Calculations on trigonal VCuCsO4 (P31c) with PBE+U yield an energy of formation of -1.93 eV/atom.
With DFT (PBE), we obtain for orthorhombic InCuAg2 (Pmm2) an energy of formation of 0.02 eV/atom.
With WC, we obtain for tetragonal Cu2Na2SeTe (P4mm) an energy of formation of -0.52 eV/atom.
Calculations on rhombohedral HfCe (R-3m) with DFT-LDA (remark: doubtful: it includes the strain energy of another functional's geometry) yield an energy of formation of 0.20 eV/atom.
Calculations on Ta2MoVC4 (C2/m) with RPBE (remark: doubtful: it includes the strain energy of another functional's geometry) yield an energy of formation of -0.40 eV/atom.
With DFT (PBE), we obtain for monoclinic VMn3As3 (C2/m) an energy of formation of -0.23 eV/atom.
Calculations on CrMoCN (R3m) with AM05 (remark: doubtful: it includes the strain energy of another functional's geometry) yield an energy of formation of -0.24 eV/atom.
With DFT (PBEsol), we obtain for tetragonal TiHfSr2O6 (P4/mmm) an energy of formation of -3.36 eV/atom.
Calculations on monoclinic TaSbO5 (Pm) with r²SCAN+rVV10 (remark: doubtful: it includes the strain energy of another functional's geometry) yield an energy of formation of -2.29 eV/atom.
With WC, we obtain for trigonal Mo7CrN8 (P3m1) (remark: doubtful: it includes the strain energy of another functional's geometry) an energy of formation of -0.60 eV/atom.
With DFT (PBE), we obtain for hexagonal Mn2SbBi (P-6m2) an energy of formation of 0.08 eV/atom.
Calculations on orthorhombic Hf2FeLiO6 (Amm2) with DFT (PBEsol) (remark: not the ground state) yield an energy of formation of -2.50 eV/atom.
With DFT (PBEsol), we obtain for HfZrO4 (R-3m) an energy of formation of -3.57 eV/atom.
With DFT (r2SCAN), we obtain for tetragonal YOF (P4/nmm) an energy of formation of -4.25 eV/atom. In the lab, YOF (R-3m) shows a formation enthalpy of -1235 kJ/mol (powder, 298 K, oxide melt drop solution calorimetry).
Calculations on trigonal Ge5C3 (P3m1) with PET-OMAD-S (machine-learned potential) yield an energy of formation of 0.47 eV/atom.
With DFT (r2SCAN), we obtain for orthorhombic SnMnO4 (Cmmm) (remark: doubtful: it includes the strain energy of another functional's geometry) an energy of formation of -1.90 eV/atom.
Calculations on CsInHf2O6 (P4/mmm) with DFT (PBE) yield an energy of formation of -2.44 eV/atom.
With vdW-DF-C09, we obtain for rhombohedral AlTa5SiC3 (R3m) an energy of formation of -0.63 eV/atom.
With PET-MAD-S 1.6 (machine-learned potential), we obtain for rhombohedral NaAgBr2 (R-3m) an energy of formation of -1.22 eV/atom.
Calculations on monoclinic HfSiN2O (Cc) with DFT-LDA (remark: doubtful: it includes the strain energy of another functional's geometry) yield an energy of formation of -2.26 eV/atom.
Calculations on tetragonal MgSnO2 (P4mm) with rVV10 yield an energy of formation of -1.94 eV/atom.
Calculations on trigonal ReSSe (P-3m1) with DFT (PBE) (remark: doubtful: it includes the strain energy of another functional's geometry) yield an energy of formation of -0.19 eV/atom.
Calculations on orthorhombic AgNa4Cl5 (Immm) with PET-OMat-S (machine-learned potential) yield an energy of formation of -1.68 eV/atom.
Calculations on tetragonal RuTiSr2O6 (I4/m) with SevenNet-l3i5 (machine-learned potential) yield an energy of formation of -2.47 eV/atom.